the Bethe-Salpeter equation (on r²SCAN's bands) gives Li2B7N5H8 [P1] a binding energy of the lowest singlet exciton by the Bethe-Salpeter equation of 1.113 eV, a height of the first bright exciton above the lowest singlet of 0.000 meV, a separation of the lowest singlet from the first that isn't dark of 0.000 meV, a total oscillator strength of the first bright exciton of 5.51 per nm³, a best-polarised oscillator strength of the first bright exciton of 16.5 per nm³ and a height of the lowest singlet exciton above the lowest triplet of 104.7 meV.

r²SCAN+rVV10 gives CaLiTeI [P4/mmm] a density of 4.14 g/cm³, an energy above competing phases of 59 meV/atom and a cohesive energy of 3.54 eV/atom.

DFT (PBEsol) gives SnAl3Li2 [P4/mmm] a resistivity at 300 K of 9 μΩ cm.

hybrid DFT (HSE06) gives Hg8Sb3O4F15 [P-1] a calculated band gap of 3.2 eV.

DFT (PBE) gives Bi2Rh [I4/mcm] a net magnetic moment of 0.0 μB per atom.

DFT (r2SCAN) predicts that Ga5Sc3O12 [Pm] has a density of 4.89 g/cm³, an energy above competing phases of 10 meV/atom and a cohesive energy of 5.76 eV/atom.

hybrid DFT (HSE06) gives alpha-Mg2GeO4 a calculated least direct gap of 5.50 eV, a density of 4.03 g/cm³ and an energy above competing phases of 11 meV/atom. Experiment gives Mg2GeO4 (Pnma) a density of 4.029 g/cm³ (olivine, single crystal, 298 K). Experiment gives Mg2GeO4 (spinel, Fd-3m) an optical gap of 5.1 eV (film, spectroscopic ellipsometry).

hybrid DFT (HSE06) predicts that chalcopyrite CaGeN2 has a calculated band gap of 4.0 eV.

DFT (r2SCAN) predicts that Pd4Ca2P3 [I-4m2] has a share of sunlight that a flat surface absorbs of 49 %, a plasmonic quality −ε1/ε2 at 800 nm of 0.00, a reflectance at 800 nm of 53 %, a transmittance of daylight through a film 10 nm thick of 36 %, a contrast of the reflectance between polarisations at 800 nm of 1 points and a ratio of the second-greatest to the greatest of the three principal plasma energies of 1.

r²SCAN with independent particles and HSE06's gap, where absorption reaches 1 per μm gives Na3SbS4 [I-43m] (remark: by direct transitions alone, 0.49 eV above the indirect gap) a photon energy at which absorption reaches 1 per μm of 3.60 eV.

vdW-DF-cx predicts that In3ScBr6 [R-3] has a volume of 33 Å³ per atom.

DFT (r2SCAN) gives Pb(HCO2)2 [Imm2] a net magnetic moment of 0.0 μB per atom.

DFT (r2SCAN) gives SrNaSb [P-62m] a mean mass of the heavier carrier of 0.53 mₑ.

r²SCAN, of the electrons alone, at long wavelengths gives ZnSe2C2N2 [P2_12_12_1] a refractive index of 1.749 and a birefringence of 0.304.

hybrid DFT (HSE06) gives MgNaAs [P4/nmm] a calculated band gap of 1.8 eV.

DFT (r2SCAN) predicts that Al2In2Ba [I4/mmm] has a density of 5.25 g/cm³, a cohesive energy of 3.20 eV/atom and a states at Fermi level of 0.18 per eV per atom.

hybrid DFT (HSE06) gives Mn3Sb2 [P42/nmc] a calculated band gap of 1.1 eV.

AMSET without the carriers' screening of phonons (r²SCAN's bands fitted to HSE06's, with spin-orbit coupling) gives SrLiP [P6_3/mmc] (temperature: 600, bands: hse06, carriers: electrons, doping: 19) a Seebeck coefficient with 10¹⁹ electrons per cm³ at 600 K by AMSET of -418 μV/K.

DFT (r2SCAN) predicts that hexagonal MgCsCl3 [P6_3/mmc] has a volume of 28 Å³ per atom.

r²SCAN+rVV10 gives CuRb3Si4 [Pmmn] a density of 2.99 g/cm³, an energy above competing phases of -10 meV/atom and a cohesive energy of 3.36 eV/atom.

r²SCAN+rVV10 gives stibnite (Sb2S3) [Pnma] a volume of 26 Å³ per atom. In experiments on Sb2S3 (Pnma), the volume is 24.37 Å³/atom (diffraction).

DFT (PBE) gives In2TeSe [R-3m] a formation energy of -0.4 eV per atom.

hybrid DFT (HSE06) predicts that Zn2CaAs2 [P-3m1] has a calculated band gap of 1.3 eV.

a learned potential, which relaxed it where DFT didn't gives Cs3Rh3Cd8I2 [P4/mmm] a volume, as a learned potential alone relaxes it of 30.73 Å³ per atom, a formation energy, as a learned potential alone relaxes it of -0.479 eV per atom and an energy above rivals, as a learned potential alone relaxes it of 108 meV per atom.